Computed values

Ca2LaHf6N9 (space group P-31m) was studied in r²SCAN, where its volume equals 12.8 Å³ per atom.
La5RhTe4 (space group P63/mmc) was studied in r2SCAN+rVV10, where its volume equals 32.3 Å³ per atom.
Within r2SCAN+U, monoclinic CaBi₂O₄ (space group C2/m, no. 12) is found to have a volume of 17.5 Å³ per atom.
Within r²SCAN, tetragonal Rh₂TiSn (space group P4/mmm, no. 123) is found to have a volume of 15.7 Å³ per atom.
Within r²SCAN, cubic La₃In₂Ga₃O₁₂ (space group Ia3̄d, no. 230) is found to have a volume of 13.6 Å³ per atom.
Within r2SCAN+rVV10, Li3I2Br (space group Cmc21) is found to have a volume of 29.4 Å³ per atom.
tetragonal LiMg₂InO₄ (space group P4/mmm, no. 123) was studied in r2SCAN+rVV10, where its volume equals 9.8 Å³ per atom.
monoclinic BiGaF₈ (space group C2/m, no. 12) was studied in r2SCAN+rVV10, where its volume equals 15.0 Å³ per atom.
Within PBEsol, Cu3S2 (space group R3m) is found to have a volume of 15.2 Å³ per atom.
Within r2SCAN0, ErAlO3 (space group Pnma) is found to have a volume of 9.8 Å³ per atom.
Experimentally, AlPO4 (P3221) has a volume of 12.88 Å³/atom (298 K, diffraction). tetragonal aluminium phosphate (space group I4₁/a, no. 88) was studied in r²SCAN, where its volume equals 11.1 Å³ per atom.
Within r²SCAN, orthorhombic Y₂AlCr₂F₁₅ (space group Pba2, no. 32) is found to have a volume of 15.7 Å³ per atom.
tetragonal YScGa (space group I4/mmm, no. 139) was studied in r²SCAN, where its volume equals 24.1 Å³ per atom.
triclinic Tb₆IrI₁₀ (space group P1̄, no. 2) was studied in r2SCAN+rVV10, where its volume equals 37.1 Å³ per atom.
Within r2SCAN+rVV10, rhombohedral Rb₄CaF₆ (space group R3̄c, no. 167) is found to have a volume of 19.7 Å³ per atom.
Within r²SCAN, rhombohedral CaLaAlTiO₆ (space group R3, no. 146) is found to have a volume of 11.1 Å³ per atom.